First-principles data

Calculations on TiAl2Ru3 (P4/mmm) with DFT-LDA (remark: doubtful: it includes the strain energy of another functional's geometry) yield an energy of formation of -0.70 eV per atom. Calculations on fluorite-type ScH2 (Fm-3m) with DFT (PBE) yield a volume of 9.0 Å³ per atom. As measured, it has a volume of 9.12 Å³/atom (diffraction). With DFT (PBE), we obtain for ScTiRu2 (P4/mmm) a density of states within about 0.4 eV of the Fermi level of 0.527 states/eV per atom. Calculations on YLuNi2Sb2 (P-4m2) with DFT-LDA yield an energy of mixing from LuNiSb and YNiSb in the F-43m structure of 2.774 meV/atom. With DFT (PBEsol), we obtain for alpha-alane (aluminum trihydride) an elastic constant C33 of 123.0 GPa, an elastic constant C44 of 57.12 GPa, a Poisson's ratio (Hill average) of 0.056, a longitudinal speed of sound in a polycrystal of 8.043 km/s, a transverse speed of sound in a polycrystal of 5.517 km/s and an elastic Debye temperature of 893.8 K. Calculations on TaSiC2 (P3m1) with MACE-MPA-0 (machine-learned potential) yield an elastic constant C44 of 41.47 GPa, a Poisson's ratio (Hill average) of 0.356, a longitudinal speed of sound in a polycrystal of 5.597 km/s, a transverse speed of sound in a polycrystal of 2.644 km/s and an elastic Debye temperature of 381.0 K. With PBEsol on HSE06 bands + spin-orbit coupling, we obtain for AlBP2 (R3m) (ε_[0001] = +1.6%, uniaxial) (remark: doubtful) an electron mobility at 300 K (mean over directions) of 380.1 cm²/(V s), an electron mobility at 300 K (along the stress) of 533.6 cm²/(V s), a hole mobility at 300 K (mean over directions) of 263.0 cm²/(V s), a hole mobility at 300 K (along the stress) of 78.13 cm²/(V s) and a hole mobility at 300 K (across the stress, on average) of 355.4 cm²/(V s). With DFT (PBE), we obtain for PtCoO2 (R-3m) (+4.5% biaxial strain in the (0001) plane, other dimensions held) a computed band gap of 0.00 eV. Experiment gives unstrained PtCoO2 (delafossite 3R, R-3m) a band gap of 0 eV (metallic, no gap). With r2SCAN meta-GGA, we obtain for CuTaW2 (P4mm) an elastic constant C13 of 184.2 GPa, an elastic constant C33 of 354.1 GPa, an elastic constant C44 of 110.0 GPa, a Drude plasma energy (mean over directions) of 3.579 eV, a Drude plasma energy (in the basal plane) of 3.521 eV and a Drude plasma energy (along c) of 3.694 eV. With DFT (PBEsol), we obtain for galena (lead monosulfide) a bulk modulus of 60 GPa. Measurements on it find a bulk modulus of 51 GPa (alpha, rock salt (B1), angle-dispersive powder XRD in DAC). Calculations on LaMgBN (P4/nmm) with PET-OMat-S (machine-learned potential) yield a lowest optical phonon at the zone centre (negative if imaginary) of 85.76 cm⁻¹. Calculations on B3 aluminium arsenide with DFT (PBEsol) yield a bulk modulus of 72 GPa. When it is measured, the bulk modulus is 74 GPa (zincblende). With GW (G₀W₀@PBE), we obtain for potassium metatantalate (KTaO3) (Pm-3m) (ε_biax = +2% in the (001) plane) a computed smallest direct gap of 3.938 eV. Experimentally, unstrained KTaO3 (Pm-3m) has a smallest direct gap of 4.15 eV (295 K, spectroscopic ellipsometry). With EDIP (force field), we obtain for 3C-carborundum (under uniaxial strain of +2% in the [110] direction, other dimensions fixed) an energy relative to the unstrained cell of 5.523 meV/atom and a uniaxial stress, positive in tension of 8.401 GPa. With DFT (PBEsol), we obtain for SrAlSiH (P3m1) (-0.75% biaxial strain in the (0001) plane) a strain normal to the (0001) plane of 0.639 %. Calculations on PtNiAl3 (P3m1) with DFT (PBEsol) (remark: without LO-TO splitting) yield a top optical phonon of 385 cm⁻¹. Calculations on B3 zinc monoxide (ε_biax = -0.75% in the (001) plane) with HSE06@PBE yield a computed band gap of 2.44 eV. As measured, unstrained ZnO (zinc blende, F-43m) has a band gap of 3.27 eV. With r2SCAN meta-GGA, we obtain for GaBNP (P3m1) (+3% (0001) biaxial strain, out-of-plane dimension fixed) a mean electron mass of 0.23 electron masses. Calculations on TiTaC2 (P4/mmm) with DFT (PBEsol) yield a resistivity from phonons at 300 K (in the basal plane) of 14.07 μΩ cm, a resistivity from phonons at 300 K (along c) of 12.85 μΩ cm, an electron-phonon coupling constant λ of 0.478 and an electrons' mean free path at 300 K of 7.149 nm. With PBE+D3(BJ), we obtain for B2 MgAg (Pm-3m) (ε_biax = +3% in the (001) plane) (remark: doubtful: the k-mesh, or the interpolation on it, may be too coarse; without LO-TO splitting) a top optical phonon of 208 cm⁻¹. With DFT (PBEsol), we obtain for K4BeP2 (R-3m) a volume of 31.3 Å³ per atom. Experiment gives K4BeP2 (R-3m) a volume of 32.36 Å³/atom (diffraction). With DFT (PBEsol), we obtain for Sc2NiPdSb2 (P-4m2) a density of 7.046 g/cm³, a mean distance to the nearest neighbour of 2.648 Å, a mean distance from Ni to its 8 nearest neighbours of 2.638 Å and a mean distance from Pd to its 8 nearest neighbours of 2.707 Å. Calculations on marcasite-type osmium diantimonide with DFT (PBEsol) yield a volume of 21.3 Å³ per atom. Experimentally, it has a volume of 21.24 Å³/atom (298 K, diffraction). With LDA (VWN), we obtain for Ga2AlSb3 (P3m1) (remark: doubtful: the gap is so narrow that the bands may be crossed or inverted) a computed band gap of 0.11 eV.